{"formula": "Be3CdS2Te2", "sg": "R3m", "xc": "PBEsol+D3(BJ)", "volume [Å³ per atom]": 20.1}
{"formula": "thortveitite-type indium pyrosilicate", "case": "under uniaxial strain of -2.4% in the [100] direction", "xc": "PET-OMat-S (machine-learned potential)", "volume [Å³ per atom]": 12.3, "lab value": "unstrained In2Si2O7 (C2/m): volume 11.89 Å³/atom (300 K, diffraction)"}
{"formula": "ordered Sn0.5Ge0.25Si0.25", "sg": "Pmm2, orthorhombic", "case": "+1% (001) biaxial strain", "xc": "DFT-LDA", "volume [Å³ per atom]": 27.1}
{"formula": "Ta", "sg": "Fm-3m", "xc": "DFT (PBE)", "volume [Å³ per atom]": 18.8, "lab value": "Ta (P-421m): volume 18.34 Å³/atom (diffraction)"}
{"formula": "InGaAlN3", "sg": "P3m1", "case": "+0.75% biaxial strain in the (0001) plane", "xc": "PET-MAD-S 1.6+D3(BJ) (machine-learned potential)", "volume [Å³ per atom]": 12.4}
{"formula": "SnSi2N4", "sg": "P2_1/m, monoclinic", "xc": "GFN1-xTB (tight binding)", "remark": "doubtful: this method may have relaxed the cell to another structure than the given one", "volume [Å³ per atom]": 12.2}
{"formula": "HgZnS2", "sg": "Cm", "case": "-1.5% biaxial strain in the (010) plane", "xc": "PBEsol+D3(BJ)", "volume [Å³ per atom]": 21.6}
{"formula": "CaIn2AsP", "sg": "P6_3mc, hexagonal", "xc": "DFT (PBE)", "volume [Å³ per atom]": 26.3}
{"formula": "WMoN2", "sg": "P3m1", "case": "+1.5% biaxial strain in the (10-10) plane", "xc": "DFT-LDA", "volume [Å³ per atom]": 11.5}
{"formula": "InAg7O4", "sg": "C2/m, monoclinic", "case": "+2.25% (001) biaxial strain", "xc": "DFT (PBEsol)", "volume [Å³ per atom]": 17.7}
{"formula": "Mg3Ru2", "sg": "P4_132, cubic", "xc": "PET-OMAD-S (machine-learned potential)", "volume [Å³ per atom]": 16.3, "lab value": "volume 16.68 Å³/atom (293 K, diffraction)"}
{"formula": "Li2FeNiF6", "sg": "P-1, triclinic", "xc": "PBE+U", "volume [Å³ per atom]": 11.1}
{"formula": "ordered Ga0.75Al0.25N", "sg": "P-43m, cubic", "case": "under uniaxial strain of +0.5% in the [111] direction", "xc": "DFT (PBE)", "volume [Å³ per atom]": 11.5}
{"formula": "Zr3Cu2Zn", "sg": "Fd-3m", "case": "at 6 GPa", "xc": "DFT (PBEsol)", "volume [Å³ per atom]": 16.1}
{"formula": "TiSnS2Se2", "sg": "P2/m, monoclinic", "case": "-2% (100) biaxial strain", "xc": "optB88-vdW", "volume [Å³ per atom]": 22.9}
{"formula": "SnZrTi2O8", "sg": "Pmm2, orthorhombic", "xc": "rigid-ion Morse (force field)", "volume [Å³ per atom]": 11.7}